Formula	Space group	Case	Functional	Remark	Result	measured
Zr5TiN6	P-3m1	-	WC	-	electronic density of states near the Fermi level (within about 0.4 eV) 0.339 states/eV per atom	-
Zn₄CdS₃Se₂	R3m	-	PET-MAD-S 1.6 (machine-learned potential)	-	E_f -0.91 eV per atom	-
Cd₃ZnTe₄	P4̄3m	-	DFT (PBE)	-	V/N 35.0 A^3/atom	-
SnS	Imm2	-1.2% (010) biaxial strain	rev-vdW-DF2	-	V/N 24.1 A^3/atom	unstrained SnS (Pnma): volume 24.19 Å³/atom (diffraction)
CuYOTe	P3m1	-	MACE-MPA-0 (machine-learned potential)	-	E_f -1.60 eV per atom	-
Al₅Co₃Ru₂	P6̄m2	-	DFT (PBEsol)	-	calculated E_g 0.00 eV	-
GeSi₂	I4̄m2	-	DFT (PBEsol)	-	wavenumber of the lowest-lying optical phonon at the Brillouin zone centre (negative if imaginary) 92.89 cm^-1	-
Ga₃Pd₂La	P6/mmm	-	PET-OMat-S (machine-learned potential)	-	wavenumber of the lowest-lying optical phonon at the Brillouin zone centre (negative if imaginary) 43.75 cm^-1	-
RbO₄Cl	F4̄3m	+1.2% (001) biaxial strain	PET-OMAD-S (machine-learned potential)	-	strain energy 0.305 meV per atom; mean in-plane stress (negative in compression) 0.215 GPa	-
GeSi₆C₇	R3m	-	SevenNet-0 (machine-learned potential)	-	bulk modulus B_0 201 GPa	-
NbTiSr₂O₆	P4/mmm	+0.8% uniaxial strain parallel to [100]	DFT (PBE)	-	lattice parameter c 7.993 Å; calculated density 5.298 g/cm3; ⟨d_NN⟩ 2.149 Å; shortest Ti nearest-neighbour distance 1.990 Å; longest Ti–neighbour distance in the first coordination sphere 2.020 Å; ⟨ε_⊥⟩ -0.172 %	-
ZnCdSSe	P3m1	-	Stillinger-Weber (force field)	-	wavenumber of the lowest-lying optical phonon at the Brillouin zone centre (negative if imaginary) 89.46 cm^-1	-
MoS2	-	sheet, +2.4% biaxial strain in its plane	GLLB-SC	-	calculated direct gap E_g,dir 1.794 eV	-
Al₂GaInO₆	R3	+1% biaxial strain parallel to (0001), zero out-of-plane strain	MACE-MPA-0 (machine-learned potential)	-	strain energy 3.176 meV per atom; mean in-plane stress (negative in compression) 4.954 GPa	-
YCoAgB2	I-4m2	-	PET-OMat-S (machine-learned potential)	without LO-TO splitting	maximum zone-center phonon frequency (no LO-TO splitting) 644 cm^-1	-
CuAl	P6̄m2	+2% uniaxial strain parallel to [11̄00]	DFT (PBEsol)	-	a-axis lattice constant 2.795 Å; lattice parameter c 4.029 Å; calculated density 5.596 g/cm3; ⟨d_NN⟩ 2.570 Å; shortest Al nearest-neighbour distance 2.570 Å; longest Al–neighbour distance in the first coordination sphere 2.795 Å	unstrained CuAl (body-centered orthorhombic): density 5.13 g/cm³
MoNb₂ZrN₄	Cm	-	RPBE	doubtful: it includes the strain energy of another functional's geometry	E_f -0.76 eV per atom	-
Hf2SiGeO8	P2/m	-	GW (G0W0@PBEsol)	-	calculated E_g 3.65 eV	-
Al₆RhIr	P6̄m2	-	PET-OMAD-S (machine-learned potential)	-	V/N 14.3 A^3/atom	-
Ge₂CO₂	I4̄m2	-1% (001) biaxial strain	HSE06@PBE	-	calculated E_g 2.80 eV	-
Ca2ZrTiO6	Fm-3m	-	TPSS	-	V/N 12.8 A^3/atom	-
Ge₃Si	R3̄m	+3% (0001) biaxial strain	DFT (PBEsol)	-	strain energy 20.01 meV per atom; mean in-plane stress (negative in compression) 4.670 GPa	-
AlPSe₄	I222	-	r2SCAN+D3(BJ)	-	calculated density 3.709 g/cm3; ⟨d_NN⟩ 2.246 Å; a-axis lattice constant 5.951 Å; lattice parameter b 5.977 Å; lattice parameter c 9.411 Å; average nearest-neighbor distance at the 2-coordinate Se site 2.304 Å	-
Ag₃Ni	P4/mmm	uniaxial strain ∥ [110]: -1.5%, transverse dimensions constant	EAM (force field)	-	wavenumber of the lowest-lying optical phonon at the Brillouin zone centre (negative if imaginary) 84.00 cm^-1	-